Simulation summary

Crystal  Space group  Method  Cell volume per atom [A^3/atom]  measured
IrLa  No. 194  r2SCAN  25.1  -
Al₃U₂Si  No. 166  r2SCAN  18.8  -
Ga₁₅Mg₂Ca₂  No. 166  r2SCAN  19.2  -
chalcopyrite-type ZnGeP₂  -  r2SCAN  19.9  volume = 20.05 Å³/atom (diffraction)